InAlN₂ [#156] ([0001] axis strained by +1.5%, remaining dimensions unchanged) was studied in LAK, where its effective mass of electrons equals 0.18 mₑ. scandium orthotantalate (ScTaO₄) [#15] (same cell size and shape as LuTaO₄) was studied in DFT-PBEsol, where its calculated minimum vertical band gap equals 3.791 eV. Within DFT (r2SCAN), InGaAlSb₃ [#44] (remark: without LO-TO splitting) is found to have a highest-frequency Γ mode without LO–TO splitting of 320 cm⁻¹. Within r²SCAN+rVV10, 2H-tungsten(IV) sulfide [#194] is found to have an average volume per atom of 18.1 Å3/atom. Experimentally, WS2 (P63/mmc) has a volume of 17.68 Å³/atom (diffraction). Ca₃MgTe₄ [#221] was studied in DFT-PBEsol, where its ΔH_f equals -1.41 eV atom⁻¹. Cs₃OI [#221] was studied in N12 (remark: without LO-TO splitting), where its highest-frequency Γ mode without LO–TO splitting equals 87 cm⁻¹. Within hybrid DFT (HSE06), ZrAg₅Ga [#123] is found to have a ΔH_f of 0.18 eV atom⁻¹. Within DFT (r2SCAN), KNbS₃ [#148] (remark: without LO-TO splitting) is found to have a highest-frequency Γ mode without LO–TO splitting of 403 cm⁻¹. HfSi₃C₄ [#160] was studied in LAK, where its effective mass of electrons equals 0.78 mₑ. Li₂GeSe₃ [#44] was studied in DFT (r2SCAN), where its harmonic mean of the directional hole effective masses equals 0.945 mₑ. InSnBi [#216] was studied in PBEsol+D3(BJ) (remark: without LO-TO splitting), where its highest-frequency Γ mode without LO–TO splitting equals 102 cm⁻¹. sodium carbodiimide (Na₂CN₂) [#12] was studied in RPA@r²SCAN, where its ΔH_f equals -0.53 eV atom⁻¹. MgTa2O6 [P42/mnm] (-3% biaxial strain in the (001) plane) was studied in PET-OMat-S+D3(BJ) (machine-learned potential), where its strain energy E_s equals 22.74 meV/atom and its mean in-plane stress (negative in compression) equals -10.81 GPa. Cu₃Ag [#187] was studied in TM (remark: doubtful: the cell isn't fully relaxed), where its ΔH_f equals 0.12 eV atom⁻¹. Nb₂W₂TiC₅ [#156] was studied in DFT-PBEsol, where its density of states N(E) averaged over approximately E_F ± 0.2 eV equals 0.539 states/eV per atom. Sr₃Ti₂HfO₉ [#164] was studied in DFT-PBEsol, where its shear modulus (VRH average) equals 108.0 GPa, its Hill-averaged Young's modulus equals 269.6 GPa, its elastic tensor component C11 equals 319.2 GPa, its elastic tensor component C12 equals 107.1 GPa and its elastic tensor component C13 equals 113.3 GPa. KSbTe₂ [#166] was studied in PET-OMat-S (machine-learned potential), where its elastic tensor component C44 equals 16.49 GPa, its Poisson's ratio from the Hill-averaged bulk and shear moduli equals 0.259, its longitudinal wave velocity of the polycrystalline aggregate equals 3.114 km/s, its polycrystalline shear wave velocity equals 1.776 km/s and its Θ_D (elastic) equals 176.9 K. Within PBEsol+D3(BJ), LaAsO3 [R3m] is found to have a calculated band-gap energy of 4.01 eV. Within PET-OMAD-S (machine-learned potential), InGeSb [#166] (remark: metallic, and in good metals electrons carry most of the heat; the lattice part leaves out scattering by electrons, so may be too high) is found to have a frequency of the lowest Γ-point optical mode (negative values denote imaginary frequencies) of 30.55 cm⁻¹, a lattice thermal conductivity (κ_xx + κ_yy + κ_zz)/3 at room temperature of 5.311 W/m·K, a lattice thermal conductivity κ_⊥ (normal to c) at room temperature of 5.307 W/m·K, a κ_L,c(300 K) of 5.319 W/m·K and an average κ_L at room temperature (isotopically pure) of 5.360 W/m·K. Mg₅Si [#189] was studied in hybrid DFT (HSE06), where its average volume per atom equals 20.9 Å3/atom. Within HSE06+D3(BJ), SnTiTe4 [P2/m] (at 1.5 GPa) is found to have a calculated band-gap energy of 0.00 eV. FeB-type hafnium monosilicide was studied in DFT (LDA), where its density of states N(E) averaged over approximately E_F ± 0.2 eV equals 0.232 states/eV per atom. Hf₂TaNbS₄Se₄ [#12] was studied in r²SCAN+D3(BJ), where its frequency of the lowest Γ-point optical mode (negative values denote imaginary frequencies) equals 67.84 cm⁻¹. Al₆P₂As₃Sb [#115] was studied in PET-OMAD-S+D3(BJ) (machine-learned potential), where its average volume per atom equals 22.3 Å3/atom. Na3WO3F3 [R3] (+2.4% uniaxial strain along [0001]) was studied in DFT-PBEsol, where its calculated minimum vertical band gap equals 4.743 eV. RuRh₂ [#71] was studied in PBEsol+DMFT, where its largest screened d-shell local moment in the paramagnetic phase equals 0.155 μ_B, its largest instantaneous d-shell magnetic moment equals 1.627 μ_B and its mass enhancement m*/m equals 1.211. Within DFT-PBEsol, MgS [P42/mnm] (at 2 GPa) is found to have a calculated band-gap energy of 3.40 eV. Within MACE-MPA-0 (machine-learned potential), KNaCdS₂ [#13] is found to have an average volume per atom of 34.3 Å3/atom. Within DFT (LDA), HfPt₂O₆ [#162] (remark: doubtful) is found to have a harmonic mean of the directional hole effective masses of 2.193 mₑ. Within hybrid DFT (HSE06), Mo₂BP [#194] (remark: without LO-TO splitting) is found to have a highest-frequency Γ mode without LO–TO splitting of 636 cm⁻¹. PtNi₂ [#63] was studied in rev-vdW-DF2, where its net magnetization equals 0.57 μB/atom. Within rVV10, TiPtS₃Se [#156] ((0001)-plane biaxial strain: -0.8%) is found to have a density of states N(E) averaged over approximately E_F ± 0.2 eV of 0.258 states/eV per atom, a strain energy E_s of 1.256 meV/atom and a mean in-plane stress (negative in compression) of -1.244 GPa.